compound, symmetry, case, functional, remark, calculated minimum vertical band gap [eV], observed
hexagonal ordered W0.75Mo0.25Te2, P-6m2, uniaxially strained by +1.2% along [11-20], HSE06@PBE, -, 1.392, -
Ga4Se3S, P3m1, -, DFT-PBEsol, -, 0.988, -
monoclinic YSc4AlN6, Pm, -, DFT-PBE, -, 0.179, -
rhombohedral Sb2STe2, R3m, "+1% (0001) biaxial strain, out-of-plane dimension fixed", PBE+D3(BJ), -, 0.445, -
B20 RuGe, -, under 1.5 GPa, PBE0@PBE, "doubtful: the step to a band edge, which was taken from another method's bands, may not hold here", 0.870, "RuGe (B20 cubic, P213) at ambient pressure: band gap = 0.15 eV (ceramic, electrical resistivity)"
trigonal ordered Cd0.5Zn0.5S, P3m1, -, DFT-r2SCAN, -, 1.799, -
hexagonal ScIn2AlO6, P-6m2, -, HSEsol, -, 3.787, -
rhombohedral PbZnSSe, R3m, -, PBEsol0, -, 2.760, -
monoclinic SiWO5, Pm, under biaxial strain of +1.5% in the (001) plane, GW (G₀W₀@PBE), -, 4.229, -
MgZnSeTe, Pmm2, -, GW (G₀W₀@PBEsol), -, 2.252, -
cubic NaSrIn3P4, P-43m, -, DFT (LDA), doubtful: the gap is so narrow that the bands may be crossed or inverted, 0.138, -
hexagonal Li3As, P6_3/mmc, -, DFT-PBE, -, 1.757, -
HfTiAs2Br2, -, "sheet, +4% biaxial strain in its plane", DFT-PBE, -, 1.519, -
cubic perovskite PbSnO3, Pm-3m, -, DFT-HSE06, -, 3.703, "PbSnO3 (Fd-3m): band gap = 2.8 eV (powder, UV-vis diffuse reflectance)"
tetragonal Ba2ZnN2, I4/mmm, under biaxial strain of -1% in the (100) plane, DFT-PBEsol, -, 0.365, -
TiSiO4, F-43m, -, GW (G₀W₀@PBEsol), -, 7.272, -